Computed values

compound	space group	system	functional	remark	result	experiment
Pb3Sn2Ge3Te2Se6	Cm, #8	-	HSE06 hybrid DFT	doubtful: it includes the strain energy of another functional's geometry	alloy formation enthalpy from the Pm parent compounds SnGe3TeSe3 and SnPb3TeSe3 -24.98 meV per atom	-
Ti3Ag	P63/mmc	(0001) surface, 4.8 Å film	EAM (force field)	-	surface energy σ 1.21 J m-2	-
SnO2	P3221	(0001) surface, 12.5 Å film	GGA-PBEsol	-	E_vac − E_VBM 7.30 eV	SnO2 (rutile, P42/mnm): ionisation energy 8.5 eV
MoTi3Si4	Pm, #6	Sn replacing Si (Sn_Si) (site 4 of 4), 12.5% Sn-doped	GGA-PBEsol	-	lattice parameter a 4.979 Å; b-axis length 3.748 Å; c-axis length 6.408 Å; ⟨d⟩ from the doped site to its 9 NNs 2.725 Å; relative variation of the volume per atom 4.608 %	-
(11-20)-oriented α-GaLiO2 surface	-	slab thickness = 8.7 Å	GGA-PBEsol	-	E_vac − E_VBM 5.91 eV	-
Cs2ClBr	P4/mmm, #123	S replacing Br (S_Br), +1.2% (001) epitaxial strain, dopant fraction 1/8	GGA-PBEsol	-	total magnetic moment per cell 1 μ_B; maximum local spin moment 0.419 μ_B	-
VTaN2	P-6m2, #187	-	GGA-PBEsol	-	C44 254.8 GPa; isotropic Poisson ratio (VRH) 0.210; v_L (polycrystal) 7.863 km s⁻¹; polycrystalline transverse sound velocity 4.766 km s⁻¹; Debye temperature from elastic constants 738.6 K	-
GaInSeTe	R3m, #160	-	DFT-LDA	-	lowest Γ-point phonon frequency excluding acoustic modes (imaginary reported as negative) 41.72 cm⁻¹	-
MgCdZnO3	P3m1	(11-20) surface, 4.6 Å film	GGA-PBEsol	-	mean NN distance 1.928 Å; slab thickness between the outermost nuclei 3.645 Å; min. internuclear distance 1.811 Å	-
6H-ZnS	P6_3mc, #186	Cu replacing Zn (Cu_Zn) (site 2 of 3), 1 out of 18	revPBE	-	calculated largest eigenvalue gap in the neighborhood of the Fermi level 1.997 eV; calculated E_LUMO − E_HOMO 0.000 eV	undoped ZnS (6H, P63mc): band gap 3.84 eV
PtVS4	P-3m1, #164	Fe replacing Pt (Fe_Pt), 1 out of 4	r²SCAN+rVV10	-	near-Fermi-level density of states (DOS, window half-width ≈ 0.4 eV) 0.468 states/eV per atom; spin polarisation near the Fermi level 44.21 %; total magnetic moment per cell 5.986 μ_B; maximum local spin moment 1.934 μ_B	-
RuCuAl4	P4/mmm	neutral Ru vacancy, 24-atom cell, from the pure elements	DFT-LDA	doubtful: it includes the strain energy of another functional's geometry	defect formation enthalpy ΔH_f 2.79 eV	-